{"formula": "ordered Na0.5Li0.5PbCl3", "sg": "R3, rhombohedral", "case": "cell parameters taken from NaLiSn2Cl6", "xc": "DFT-HSE06", "calculated lowest direct bandgap [eV]": 5.080, "hole effective mass (harmonic mean over directions) [mₑ]": 1.606}
{"formula": "ferroelectric orthorhombic ZrO2", "xc": "r2SCANh", "calculated bandgap [eV]": 5.31, "experimental value": "ZrO2 (P21/c): band gap 5.5 eV"}